Computed values

* LiAlC [Pnma, orthorhombic]: r2SCAN+rVV10 calculated energy band gap 1.26 eV
* CaNiIr [P4₁22, tetragonal]: r²SCAN calculated energy band gap 0.00 eV
* Li2PbF6 [Fddd]: HSE calculated energy band gap 5.49 eV
* WIr [P4/mmm, tetragonal]: GGA-PBE calculated energy band gap 0.00 eV
* CsNaMn₄P₄ [P4/mmm, tetragonal]: r²SCAN calculated energy band gap 0.00 eV
* ThNF [R3̄m, rhombohedral]: r²SCAN calculated energy band gap 2.58 eV [measured: band gap 3.0 eV (approximate experimental value)]
* SrCaAs [I4/mmm, tetragonal]: HSE calculated energy band gap 0.35 eV
* BaInS₂Cl [Pmc2₁, orthorhombic]: HSE calculated energy band gap 2.94 eV
* Li2WO4 [I-42d], start: r²SCAN: GW (G₀W₀@r2SCAN) calculated energy band gap 7.90 eV [measured: Li2WO4 (R-3): optical gap 3.5 eV (indirect allowed Tauc fit, UV-Vis Kubelka-Munk Tauc plot)]
* Nb₄O₉I₂ [C2/m, monoclinic]: r2SCAN+rVV10 calculated energy band gap 1.24 eV
* Ni₅V₂O₉F₃ [P1, triclinic]: r2SCAN+rVV10 calculated energy band gap 0.71 eV
* V₅IrSi₂ [P4̄m2, tetragonal]: r²SCAN calculated energy band gap 0.00 eV